Simulation summary

ZrHfPbBaO6 (space group Pmmm) was studied in DFT (PBEsol), where its unit-cell edge length a equals 4.153 Å, its lattice constant b equals 5.870 Å, its unit-cell edge length c equals 5.871 Å, its ρ_calc equals 8.240 g/cm³ and its avg. NN distance rNN equals 2.247 Å. In experiments on ZnMgO2 (alloy, P63mc), the band gap is 4.5 eV (film). ZnMgO2 (space group R-3m) ([0001] axis strained uniaxially by +2.4%) was studied in DFT (PBEsol), where its calculated lowest direct bandgap equals 2.498 eV. Within HSE06@PBE, InLiSeTe (space group I2_12_12_1) (biaxial ε∥ = -0.75%, (001) plane) is found to have a calculated lowest direct bandgap of 2.064 eV. Within DFT (PBE), Ge3Si (space group C2/m) ((001) in-plane biaxial strain of -3%, no out-of-plane cell relaxation) is found to have an E_strained − E_unstrained of 23.07 meV per atom and a mean in-plane stress (negative in compression) of -5.707 GPa.